Calculated properties

Task: estimate the PBE+D2 result for scacchite (manganous chloride) (R-3m) (remark: not the ground state).
Answer: V/N 22.7 A^3/atom

Q: What does r2SCAN give for δ-Ga3Ni5 (under uniaxial strain of -1% in the [001] direction)?
A: The V/N is 11.5 A^3/atom.
When unstrained Ga3Ni5 (Cmmm) is measured, the volume is 11.92 Å³/atom (diffraction).

Task: estimate the PBEsol result for Hg7S6Se (Imm2).
Answer: V/N 26.0 A^3/atom

Task: estimate the PET-OMat-S (machine-learned potential) result for Pd2Pt2GeSi3 (Pm) (pressure: 15 GPa).
Answer: V/N 14.4 A^3/atom

Task: estimate the PBE result for 4H-zinc monosulfide (P63mc).
Answer: V/N 20.2 A^3/atom
Experiment gives it a volume of 19.81 Å³/atom (4-layer polytype, diffraction).

Task: estimate the PBEsol result for wurtzite cadmium(II) telluride.
Answer: V/N 33.9 A^3/atom
When CdTe (F-43m) is measured, the volume is 34.01 Å³/atom (diffraction).

Task: estimate the PBE result for ordered Si0.5Sn0.5 (P-3m1).
Answer: V/N 27.9 A^3/atom

Task: estimate the PET-OMAD-S (machine-learned potential) result for Ta2ZrC3 (P-3m1) (under uniaxial strain of +0.8% in the [0001] direction).
Answer: V/N 11.5 A^3/atom

Q: What does PBE give for Mo2W2GeSi7 (P4mm)?
A: The V/N is 13.9 A^3/atom.

Task: estimate the PET-MAD-S 1.6+D3(BJ) (machine-learned potential) result for B4NSb3 (Pmm2).
Answer: V/N 14.6 A^3/atom

Q: What does PBEsol give for Rh3Hf (Pm-3m) (pressure: 10 GPa)?
A: The V/N is 14.2 A^3/atom.
Measurements on Rh3Hf (Pm-3m) at ambient pressure find a volume of 14.96 Å³/atom (diffraction).

Q: What does MACE-MPA-0 (machine-learned potential) give for In7Cu3Ni4 (P3m1)?
A: The V/N is 20.3 A^3/atom.

Task: estimate the PET-OMat-S (machine-learned potential) result for Ga2AlP3 (Imm2).
Answer: V/N 20.9 A^3/atom

Q: What does SevenNet-l3i5 (machine-learned potential) give for Ta2CuLiO6 (R3)?
A: The V/N is 11.1 A^3/atom.

Task: estimate the MACE-MPA-0 (machine-learned potential) result for SnTiCu2O6 (R3).
Answer: V/N 11.2 A^3/atom

Q: What does r2SCAN give for TiSnHf2O8 (I-42m)?
A: The V/N is 10.8 A^3/atom.

Task: estimate the PET-OMat-S (machine-learned potential) result for TiSi2C3 (I-4m2) (-2% biaxial strain in the (001) plane).
Answer: V/N 11.2 A^3/atom

Q: What does PBE give for CuPdLi (Imma) (remark: doubtful)?
A: The V/N is 15.4 A^3/atom.

Task: estimate the PBEsol result for AlCuPt (P3m1).
Answer: V/N 13.8 A^3/atom

Task: estimate the PBEsol result for GaAuRb2Cl6 (Fm-3m).
Answer: V/N 25.4 A^3/atom

Task: estimate the PBEsol result for RbNaCuBr4 (I-4m2).
Answer: V/N 35.4 A^3/atom

Task: estimate the RPBE result for NbBiPb2O6 (Amm2) ((010) in-plane biaxial strain of -1%) (remark: doubtful: it relaxed to a cell whose proportions differ from the given one's by over 8%).
Answer: V/N 19.3 A^3/atom

Task: estimate the MACE-MPA-0+D3(BJ) (machine-learned potential) result for SnPbLa2O6 (R-3) ((0001) in-plane biaxial strain of -1%).
Answer: V/N 16.0 A^3/atom

Task: estimate the PBEsol result for ZrSn2SiGe4 (Cm) (ordered, space group Cm, 0% unlike pairs).
Answer: V/N 24.7 A^3/atom

Task: estimate the PET-OMat-S (machine-learned potential) result for Sc2GaN3 (I4/mmm).
Answer: V/N 11.1 A^3/atom

Task: estimate the PET-OMat-S (machine-learned potential) result for ordered Sc0.6In0.4N (Immm) (pressure: 20 GPa).
Answer: V/N 11.1 A^3/atom

Q: What does PBEsol give for Mg2Co3Fe3C2 (P4mm)?
A: The V/N is 10.6 A^3/atom.

Task: estimate the PBEsol result for rock-salt lanthanum monotelluride (Fm-3m).
Answer: V/N 32.6 A^3/atom
As measured, it has a volume of 33.11 Å³/atom (diffraction).

Q: What does optB88-vdW give for NbMoSe4 (P-6m2)?
A: The V/N is 22.1 A^3/atom.

Task: estimate the RPBE result for C11b CuHf2.
Answer: V/N 19.3 A^3/atom
Experimentally, CuHf2 (I4/mmm) has a volume of 18.64 Å³/atom (diffraction).

Task: estimate the PBE result for CrTiB (P-62m).
Answer: V/N 11.0 A^3/atom

Q: What does PBE give for Al6C3P2 (R-3m)?
A: The V/N is 14.6 A^3/atom.